With Boltzmann equation in r2SCAN+U, we obtain for CrGeMoO6 [P42nm] (temperature: 300) (remark: without scattering by spins) an isotropically averaged lattice contribution to the thermal conductivity at 300 K (DFT+U, r2SCAN functional) of 24.9 W/mK, a κ_lat along the lowest-conductivity axis (T = 300 K, BTE, r²SCAN+U) of 24.41 W/mK and a r2SCAN+U Boltzmann-transport phonon thermal conductivity anisotropy factor (highest/lowest direction) at T = 300 K of 1.05.

Calculations on V2GaKO7 [P21/c] (temperature: 300) with Boltzmann equation in r2SCAN+U yield an isotropically averaged lattice contribution to the thermal conductivity at 300 K (DFT+U, r2SCAN functional) of 1.15 W/mK, a κ_lat along the lowest-conductivity axis (T = 300 K, BTE, r²SCAN+U) of 0.95 W/mK, a r2SCAN+U Boltzmann-transport phonon thermal conductivity anisotropy factor (highest/lowest direction) at T = 300 K of 1.56, a mean fractional linewidth ⟨Γ/ω⟩ at T = 300 K from the r2SCAN+U phonon Boltzmann equation of 6.96 % and a κC/(κP + κC) at T = 300 K (r2SCAN+U phonon BTE) of 62.54 %.

With Boltzmann equation in r2SCAN+U, we obtain for Mg4VO5 [R-3m] (temperature: 300) (remark: without scattering by spins) an isotropically averaged lattice contribution to the thermal conductivity at 300 K (DFT+U, r2SCAN functional) of 26.3 W/mK, a κ_lat along the lowest-conductivity axis (T = 300 K, BTE, r²SCAN+U) of 17.84 W/mK and a r2SCAN+U Boltzmann-transport phonon thermal conductivity anisotropy factor (highest/lowest direction) at T = 300 K of 1.71.

With Boltzmann equation in r2SCAN+U, we obtain for normal spinel magnesium orthotitanate (temperature: 300) an isotropically averaged lattice contribution to the thermal conductivity at 300 K (DFT+U, r2SCAN functional) of 28.5 W/mK, a κ_lat along the lowest-conductivity axis (T = 300 K, BTE, r²SCAN+U) of 28.50 W/mK, a r2SCAN+U Boltzmann-transport phonon thermal conductivity anisotropy factor (highest/lowest direction) at T = 300 K of 1.00, a mean fractional linewidth ⟨Γ/ω⟩ at T = 300 K from the r2SCAN+U phonon Boltzmann equation of 0.92 % and a κC/(κP + κC) at T = 300 K (r2SCAN+U phonon BTE) of 2.54 %.

With Boltzmann equation in r2SCAN+U, we obtain for CuPtO2 [Pmna] (temperature: 300) (remark: without scattering by spins) an isotropically averaged lattice contribution to the thermal conductivity at 300 K (DFT+U, r2SCAN functional) of 51.4 W/mK, a κ_lat along the lowest-conductivity axis (T = 300 K, BTE, r²SCAN+U) of 41.90 W/mK and a r2SCAN+U Boltzmann-transport phonon thermal conductivity anisotropy factor (highest/lowest direction) at T = 300 K of 1.36.

Calculations on NiMnB2O6 [R-3] (temperature: 300) with Boltzmann equation in r2SCAN+U (remark: without scattering by spins) yield an isotropically averaged lattice contribution to the thermal conductivity at 300 K (DFT+U, r2SCAN functional) of 23.9 W/mK, a κ_lat along the lowest-conductivity axis (T = 300 K, BTE, r²SCAN+U) of 18.77 W/mK and a r2SCAN+U Boltzmann-transport phonon thermal conductivity anisotropy factor (highest/lowest direction) at T = 300 K of 1.41.

Calculations on Ba3Cu26O16 [R32] (temperature: 300) with Boltzmann equation in r2SCAN+U yield an isotropically averaged lattice contribution to the thermal conductivity at 300 K (DFT+U, r2SCAN functional) of 0.72 W/mK, a κ_lat along the lowest-conductivity axis (T = 300 K, BTE, r²SCAN+U) of 0.70 W/mK, a r2SCAN+U Boltzmann-transport phonon thermal conductivity anisotropy factor (highest/lowest direction) at T = 300 K of 1.07, a mean fractional linewidth ⟨Γ/ω⟩ at T = 300 K from the r2SCAN+U phonon Boltzmann equation of 4.27 % and a κC/(κP + κC) at T = 300 K (r2SCAN+U phonon BTE) of 49.93 %.

With Boltzmann equation in r2SCAN+U, we obtain for TiPt2O6 [P42/mnm] (temperature: 300) an isotropically averaged lattice contribution to the thermal conductivity at 300 K (DFT+U, r2SCAN functional) of 29.9 W/mK, a κ_lat along the lowest-conductivity axis (T = 300 K, BTE, r²SCAN+U) of 26.62 W/mK, a r2SCAN+U Boltzmann-transport phonon thermal conductivity anisotropy factor (highest/lowest direction) at T = 300 K of 1.37, a mean fractional linewidth ⟨Γ/ω⟩ at T = 300 K from the r2SCAN+U phonon Boltzmann equation of 0.78 % and a κC/(κP + κC) at T = 300 K (r2SCAN+U phonon BTE) of 1.18 %.

With Boltzmann equation in r2SCAN+U, we obtain for K4Cu3O5B [P21/m] (temperature: 300) an isotropically averaged lattice contribution to the thermal conductivity at 300 K (DFT+U, r2SCAN functional) of 0.88 W/mK, a κ_lat along the lowest-conductivity axis (T = 300 K, BTE, r²SCAN+U) of 0.78 W/mK, a r2SCAN+U Boltzmann-transport phonon thermal conductivity anisotropy factor (highest/lowest direction) at T = 300 K of 1.22, a mean fractional linewidth ⟨Γ/ω⟩ at T = 300 K from the r2SCAN+U phonon Boltzmann equation of 6.11 % and a κC/(κP + κC) at T = 300 K (r2SCAN+U phonon BTE) of 33.93 %.

With Boltzmann equation in r2SCAN+U, we obtain for BaCu14O8 [P3121] (temperature: 300) an isotropically averaged lattice contribution to the thermal conductivity at 300 K (DFT+U, r2SCAN functional) of 0.64 W/mK, a κ_lat along the lowest-conductivity axis (T = 300 K, BTE, r²SCAN+U) of 0.56 W/mK, a r2SCAN+U Boltzmann-transport phonon thermal conductivity anisotropy factor (highest/lowest direction) at T = 300 K of 1.43, a mean fractional linewidth ⟨Γ/ω⟩ at T = 300 K from the r2SCAN+U phonon Boltzmann equation of 5.76 % and a κC/(κP + κC) at T = 300 K (r2SCAN+U phonon BTE) of 68.43 %.

Calculations on CuPd3O4 [Pmna] (temperature: 300) with Boltzmann equation in r2SCAN+U (remark: without scattering by spins) yield an isotropically averaged lattice contribution to the thermal conductivity at 300 K (DFT+U, r2SCAN functional) of 55.4 W/mK, a κ_lat along the lowest-conductivity axis (T = 300 K, BTE, r²SCAN+U) of 50.53 W/mK and a r2SCAN+U Boltzmann-transport phonon thermal conductivity anisotropy factor (highest/lowest direction) at T = 300 K of 1.15.

With Boltzmann equation in r2SCAN+U, we obtain for Ca5Zn4V6O24 [I4122] (temperature: 300) an isotropically averaged lattice contribution to the thermal conductivity at 300 K (DFT+U, r2SCAN functional) of 2.20 W/mK, a κ_lat along the lowest-conductivity axis (T = 300 K, BTE, r²SCAN+U) of 1.91 W/mK, a r2SCAN+U Boltzmann-transport phonon thermal conductivity anisotropy factor (highest/lowest direction) at T = 300 K of 1.23, an average frequency-normalised phonon broadening at 300 K at the r2SCAN+U level of 3.0 % and a κC/(κP + κC) at T = 300 K (r2SCAN+U phonon BTE) of 37.30 %.

Calculations on orthorhombic CuTa2O6 [Pmmm] (temperature: 300) with Boltzmann equation in r2SCAN+U (remark: without scattering by spins) yield an isotropically averaged lattice contribution to the thermal conductivity at 300 K (DFT+U, r2SCAN functional) of 9.53 W/mK.

Calculations on Mo2O11P2 [Fmm2] (temperature: 300) with Boltzmann equation in r2SCAN+U yield an isotropically averaged lattice contribution to the thermal conductivity at 300 K (DFT+U, r2SCAN functional) of 2.00 W/mK, a mean fractional linewidth ⟨Γ/ω⟩ at T = 300 K from the r2SCAN+U phonon Boltzmann equation of 4.41 % and a κC/(κP + κC) at T = 300 K (r2SCAN+U phonon BTE) of 35.82 %.

Calculations on Cu3GeO4 [C2/m] (temperature: 300) with Boltzmann equation in r2SCAN+U (remark: without scattering by spins) yield an isotropically averaged lattice contribution to the thermal conductivity at 300 K (DFT+U, r2SCAN functional) of 24.2 W/mK, a κ_lat along the lowest-conductivity axis (T = 300 K, BTE, r²SCAN+U) of 11.81 W/mK and a r2SCAN+U Boltzmann-transport phonon thermal conductivity anisotropy factor (highest/lowest direction) at T = 300 K of 2.79.

With Boltzmann equation in r2SCAN+U, we obtain for mcconnellite (cuprous chromite) (temperature: 300) (remark: without scattering by spins) an isotropically averaged lattice contribution to the thermal conductivity at 300 K (DFT+U, r2SCAN functional) of 68.0 W/mK, a κ_lat along the lowest-conductivity axis (T = 300 K, BTE, r²SCAN+U) of 63.73 W/mK and a r2SCAN+U Boltzmann-transport phonon thermal conductivity anisotropy factor (highest/lowest direction) at T = 300 K of 1.20. Experimentally, it has a thermal conductivity of 5.5 W/(m K) (polycrystal, 300 K).

Calculations on Mn2HgSr4O9 [P321] (temperature: 300) with Boltzmann equation in r2SCAN+U (remark: without scattering by spins) yield an isotropically averaged lattice contribution to the thermal conductivity at 300 K (DFT+U, r2SCAN functional) of 2.09 W/mK, a κ_lat along the lowest-conductivity axis (T = 300 K, BTE, r²SCAN+U) of 1.60 W/mK and a r2SCAN+U Boltzmann-transport phonon thermal conductivity anisotropy factor (highest/lowest direction) at T = 300 K of 1.92.

Calculations on NiAg2GeO4 [P2/m] (temperature: 300) with Boltzmann equation in r2SCAN+U (remark: without scattering by spins) yield an isotropically averaged lattice contribution to the thermal conductivity at 300 K (DFT+U, r2SCAN functional) of 20.1 W/mK, a κ_lat along the lowest-conductivity axis (T = 300 K, BTE, r²SCAN+U) of 14.27 W/mK and a r2SCAN+U Boltzmann-transport phonon thermal conductivity anisotropy factor (highest/lowest direction) at T = 300 K of 1.96.

Calculations on MoBO4 [I41/amd] (temperature: 300) with Boltzmann equation in r2SCAN+U (remark: without scattering by spins) yield an isotropically averaged lattice contribution to the thermal conductivity at 300 K (DFT+U, r2SCAN functional) of 41.1 W/mK, a κ_lat along the lowest-conductivity axis (T = 300 K, BTE, r²SCAN+U) of 33.19 W/mK and a r2SCAN+U Boltzmann-transport phonon thermal conductivity anisotropy factor (highest/lowest direction) at T = 300 K of 1.72.

Calculations on NiGeB2O6 [R-3] (temperature: 300) with Boltzmann equation in r2SCAN+U (remark: without scattering by spins) yield an isotropically averaged lattice contribution to the thermal conductivity at 300 K (DFT+U, r2SCAN functional) of 21.4 W/mK, a κ_lat along the lowest-conductivity axis (T = 300 K, BTE, r²SCAN+U) of 17.12 W/mK and a r2SCAN+U Boltzmann-transport phonon thermal conductivity anisotropy factor (highest/lowest direction) at T = 300 K of 1.38.

Calculations on LuTaV2O6 [R3] (temperature: 300) with Boltzmann equation in r2SCAN+U (remark: without scattering by spins) yield an isotropically averaged lattice contribution to the thermal conductivity at 300 K (DFT+U, r2SCAN functional) of 12.4 W/mK, a κ_lat along the lowest-conductivity axis (T = 300 K, BTE, r²SCAN+U) of 11.87 W/mK and a r2SCAN+U Boltzmann-transport phonon thermal conductivity anisotropy factor (highest/lowest direction) at T = 300 K of 1.14.

With Boltzmann equation in r2SCAN+U, we obtain for Co2BeO4 [Fd-3m] (temperature: 300) an isotropically averaged lattice contribution to the thermal conductivity at 300 K (DFT+U, r2SCAN functional) of 78.5 W/mK, a κ_lat along the lowest-conductivity axis (T = 300 K, BTE, r²SCAN+U) of 78.52 W/mK, a r2SCAN+U Boltzmann-transport phonon thermal conductivity anisotropy factor (highest/lowest direction) at T = 300 K of 1.00, a mean fractional linewidth ⟨Γ/ω⟩ at T = 300 K from the r2SCAN+U phonon Boltzmann equation of 0.22 % and a κC/(κP + κC) at T = 300 K (r2SCAN+U phonon BTE) of 0.50 %.

With Boltzmann equation in r2SCAN+U, we obtain for MnZn4O5 [I-4] (temperature: 300) (remark: without scattering by spins) an isotropically averaged lattice contribution to the thermal conductivity at 300 K (DFT+U, r2SCAN functional) of 37.3 W/mK, a κ_lat along the lowest-conductivity axis (T = 300 K, BTE, r²SCAN+U) of 37.06 W/mK and a r2SCAN+U Boltzmann-transport phonon thermal conductivity anisotropy factor (highest/lowest direction) at T = 300 K of 1.02.

With Boltzmann equation in r2SCAN+U, we obtain for CoMg3O4 [R-3m] (temperature: 300) (remark: without scattering by spins) an isotropically averaged lattice contribution to the thermal conductivity at 300 K (DFT+U, r2SCAN functional) of 20.3 W/mK, a κ_lat along the lowest-conductivity axis (T = 300 K, BTE, r²SCAN+U) of 14.91 W/mK and a r2SCAN+U Boltzmann-transport phonon thermal conductivity anisotropy factor (highest/lowest direction) at T = 300 K of 1.54.